| crystal | symmetry | experimental value | method | remark | result |
|---|---|---|---|---|---|
| RhThSbN | P4/nmm | - | r2SCAN | - | calculated density 9.85 g/cm3; energy above the convex hull of competing phases -54 meV per atom; cohesive energy (E_coh) 5.95 eV atom⁻¹; DOS at EF 0.51 per eV per atom |
| orthorhombic platinum silicide | - | volume 14.95 Å³/atom (diffraction) | r2SCAN | - | volume per atom 15 Å³/atom |
| cadmium(II) chloride | C2/m | - | r2SCAN+D4 | - | minimum energy spacing between the highest and second-highest valence bands near the band edge 0.00 eV; lowest hole effective mass in any crystal direction 1.81 m_0; effective hole mass mh* along the direction of largest mass 3.96 m_0; splitting between the top two valence bands at the VBM 0.24 eV |
| ReLaSi | P4/nmm | - | a learned potential, on a structure that the potential relaxed and DFT didn't | - | MLIP-relaxed volume (no DFT relaxation) 21.16 Å³/atom; energy of formation ΔEf from a machine-learned interatomic potential at the geometry optimized with that potential rather than DFT -0.390 eV atom⁻¹; energy relative to competing phases from a machine-learning potential, on a geometry optimized with the potential but not with DFT 138 meV per atom |
| Si, doped with 10^19.8 cm⁻³ B, grown at 1200 °C | - | - | VASP (PBEsol) | in holes, at the solubility limit | doping limit in cm⁻³ (log10) 20.22 |
| r-BS | R-3m | - | r2SCAN | - | total magnetic moment per atom 0.0 μB per atom |
| ATO-framework SiO2 at T = 230 K and P = 3.5 bar | - | - | PBE-D3(BJ) | - | E − E_quartz 8.5 kJ/mol per T |
| RbOH | Pnma | RbOH (P21/m): density 3.203 g/cm³ (284 K) | PBE0 | - | theoretical smallest valence-to-conduction band separation at the same k-point 5.75 eV; calculated density 3.20 g/cm3 |
| cubic Laves phase Pt2La | - | volume 19.58 Å³/atom (diffraction) | PBE | - | volume per atom 20 Å³/atom |
| Sr8CN2Te7 | R-3m | - | r2SCAN+rVV10 | - | volume per atom 32 Å³/atom |
| elpasolite Cs2KInF6 | Fm-3m | - | r2SCAN | - | formation energy from the elements -3.0 eV atom⁻¹ |
| Zn2CaAs2 | P-3m1 | volume 21.03 Å³/atom (diffraction) | r2SCAN | - | volume per atom 21 Å³/atom |